Formula; Symmetry; System; experiment; Theory; Mean atomic volume [A^3/atom]
Sc2Ti2BiSb; Cmmm; -; -; r2SCAN meta-GGA; 21.5
Ti3C2; #164; -; -; r2SCAN meta-GGA; 12.1
BaAu2; #191; -; volume = 27.44 Å³/atom (diffraction); vdW-DF; 30.8
BeHg4Se5; #82; biaxially strained by +1.6% in the (100) plane; -; SOGGA; 25.9
Y6ScInN8; #10; uniaxial strain ∥ [100]: +1.6%; -; DFT (PBEsol); 13.8
C4H12I4N2; P-1; -; volume = 14.74 Å³/atom (295 K, diffraction); r2SCAN meta-GGA; 15.1
ZnInGaSe3Te; #1; P1 ordering, 50% unlike pairs; -; r2SCAN meta-GGA; 27.8
Ba2InAsP; #11; at p = 0.5 GPa; -; r2SCAN meta-GGA; 32.8
IrNi4Ag; #156; -; -; HSE06 hybrid DFT; 13.1
HfGeO4; #65; biaxially strained by -3.6% in the (100) plane; unstrained HfGeO4 (I41/a): volume = 10.34 Å³/atom (diffraction); MACE-MPA-0 (machine-learned potential); 10.6
YbPdAs; #189; at p = 4 GPa; -; MACE-MPA-0 (machine-learned potential); 18.5
Fe5Ni4Si3; #44; Imm2 ordering, 50% unlike pairs; -; DFT (PBEsol); 10.6